First-principles data

Crystal & Symmetry & Case & Functional & Remark & Result & observed \\
\hline
HfNbB$_{4}$ & Immm, No. 71 & - & r²SCAN+rVV10 & - & bulk modulus B$_{0}$ 279 GPa & - \\
LuPdGa$_{2}$ & Cmcm, No. 63 & - & DFT-PBEsol & - & bulk modulus B$_{0}$ 115 GPa & - \\
TlSc$_{4}$S$_{3}$ & P6$_{3}$/mmc, No. 194 & - & DFT (r2SCAN) & - & elongation of the Wulff shape 1.32; flatness of the Wulff polyhedron 1; proportion of the equilibrium particle surface occupied by the dominant facet type 34 %; average surface energy of the equilibrium crystal shape 1.01 J m⁻²; E$_{form}$ (5 nm NP) -1.536 eV atom⁻¹; sphericity of the Wulff shape 0.93 & - \\
Gd$_{3}$AlO$_{6}$ & Cmc2$_{1}$, No. 36 & - & DFT (r2SCAN) & - & E$_{form}$ -3.64 eV atom⁻¹ & - \\
Y$_{5}$Mo$_{2}$O$_{12}$ & C2/m, No. 12 & face: (0 0 1) & a learned potential, on slabs that it relaxed and DFT didn't & - & ⟨γ⟩_Wulff (MLIP-relaxed slabs, not DFT-relaxed) 1.34 J m⁻²; relative area of the predominant {hkl} family on the equilibrium crystal shape (ECS), from MLIP-optimized slabs without DFT reoptimization 52 %; Wulff shape flatness (MLIP-relaxed slabs, no DFT relaxation) 1.17; elongation of the equilibrium crystal shape from slabs relaxed with a machine-learned potential rather than DFT 1.16; sphericity of the equilibrium crystal shape from slabs relaxed with a machine-learning potential rather than DFT 0.90; A({001})/A$_{total}$ in the Wulff construction (slabs relaxed by MLIP only, not DFT) 0.00 % & - \\
PdRu$_{2}$Nb$_{4}$Te$_{12}$ & C2/m, No. 12 & - & r²SCAN+rVV10 & - & sliding energy barrier 5.87 meV Å⁻²; interlayer sliding barrier (at the harder gap if there are two) 5.87 meV Å⁻² & - \\
C$_{6}$O$_{3}$N$_{6}$ & P2$_{1}$, No. 4 & - & TASK & - & theoretical electronic band gap 3.23 eV & - \\
YMg$_{2}$Ga$_{4}$ & Immm, No. 71 & - & DFT (r2SCAN) & - & E$_{form}$ -0.42 eV atom⁻¹ & - \\
potassium sodium hexafluorosilicate & Pnma, No. 62 & - & G₀W₀@r²SCAN & - & theoretical minimum direct band gap (G0W0+SOC) 12.91 eV; theoretical offset of the smallest direct gap above the band gap in G0W0 with SOC 0.00 eV & - \\
Ba$_{2}$O(SeO$_{4}$) & P2$_{1}$/c, No. 14 & - & r²SCAN+rVV10 & - & E$_{form}$ -2.14 eV atom⁻¹ & - \\
LaPtGa2 & Cmcm & - & DFT (r2SCAN) & - & theoretical electronic band gap 0.00 eV & - \\
Ni$_{2}$O(PO$_{4}$) & I4$_{1}$/amd, No. 141 & - & DFT (r2SCAN) & the magnetic order is undecided & net spin moment 0.00 Bohr magnetons per atom & - \\
Ti$_{5}$Si$_{4}$ & P4$_{1}$2$_{1}$2, No. 92 & dilute limit of Mn doping & DFT (r2SCAN) & - & E$_{sol}$(Mn) -0.16 eV; enthalpy of solution of Mn at saturation 0.25 eV; misfit volume of Mn -4.7 Å^3 & - \\
LuZr$_{2}$N$_{3}$ & P-3m1, No. 164 & - & DFT (r2SCAN) & - & volume 12.4 Å³ per atom & - \\
Sr4NiZn3 & Pmm2 & - & DFT-PBEsol & - & shear modulus G 13 GPa; Young's modulus of elasticity 34 GPa & - \\
Ti7Nb8C16Sb & P-1 & no spin & DFT (r2SCAN) & - & E$_{form}$ -0.61 eV atom⁻¹ & - \\
Mg2Te3O8 & C2/c & - & hybrid DFT (HSE06) & - & theoretical lowest direct bandgap 4.86 eV & - \\
dysprosium oxysulfate & C2/c, No. 15 & - & r²SCAN+rVV10 & - & shear modulus G 58 GPa; Young's modulus of elasticity 154 GPa & - \\
Ca$_{2}$Ge$_{7}$O$_{16}$ & P-4b2, No. 117 & - & DFT (r2SCAN) & - & volume 12.0 Å³ per atom & volume 11.92 Å³/atom (295 K, diffraction) \\
Sr$_{7}$Nb$_{6}$O$_{21}$ & R-3, No. 148 & - & hybrid DFT (HSE06) & - & theoretical electronic band gap 0.00 eV & - \\
Hf6N5 & C2/m & (131) surface & DFT (r2SCAN) & - & surface formation energy 1.63 J m⁻² & - \\
Mg$_{7}$Tl$_{5}$ & Cmmm, No. 65 & - & DFT (r2SCAN) & - & shear modulus G 7 GPa; Young's modulus of elasticity 20 GPa & - \\
V$_{2}$W$_{4}$Mo$_{3}$ & P-3m1, No. 164 & - & DFT (r2SCAN) & - & shear modulus G 122 GPa; Young's modulus of elasticity 320 GPa & - \\
Sr$_{2}$GaSbO$_{6}$ & C2/m, No. 12 & - & r²SCAN+rVV10 & - & volume 12.1 Å³ per atom & - \\
Hg$_{8}$Cd$_{7}$ReTe$_{8}$S$_{8}$ & P1, No. 1 & - & DFT (r2SCAN) & - & crystallographic density D$_{x}$ 6.65 g/cm3; decomposition energy (negative if stable) 200 meV atom⁻¹; cohesive energy (E$_{coh}$) 2.18 eV atom⁻¹; density of states at the Fermi level 0.12 per eV per atom & - \\
La$_{6}$HfO$_{12}$ & R-3, No. 148 & - & DFT (r2SCAN) & - & largest atomic magnetic moment 0.29 μ_B; μ$_{0M}$ 0.08 T; absolute spin polarisation at the Fermi level 99 %; energetic preference for ferromagnetism over the lowest-lying alternative ordering 13 meV per magnetic atom & - \\
Sc$_{4}$TiCo$_{5}$ & P4/mmm, No. 123 & - & DFT (r2SCAN) & - & crystallographic density D$_{x}$ 5.78 g/cm3; decomposition energy (negative if stable) 6 meV atom⁻¹; cohesive energy (E$_{coh}$) 4.76 eV atom⁻¹; density of states at the Fermi level 0.35 per eV per atom & - \\
Sn7RuO16 & R-3 & - & r²SCANh & - & largest atomic magnetic moment 1.23 μ_B; μ$_{0M}$ 0.00 T; energetic preference for ferromagnetism over the lowest-lying alternative ordering -2 meV per magnetic atom & - \\
Ag2MgSiSe4 & I-42m & neutral Ag vacancy, Ag-rich & r²SCAN+rVV10 & - & defect formation enthalpy ΔH$_{f}$ 0.46 eV & - \\
CuCrP$_{2}$Te$_{6}$ & C2, No. 5 & - & r²SCAN+rVV10 & - & E$_{form}$ -0.07 eV atom⁻¹ & - \\
Hg$_{2}$CdS$_{3}$ (100) surface & Cmc2$_{1}$, No. 36 & - & r²SCAN+rVV10 & - & surface formation energy 0.32 J m⁻² & - \\
Hf$_{2}$PtCu & P2$_{1}$/m, No. 11 & - & DFT (r2SCAN) & - & volume 17.8 Å³ per atom & - \\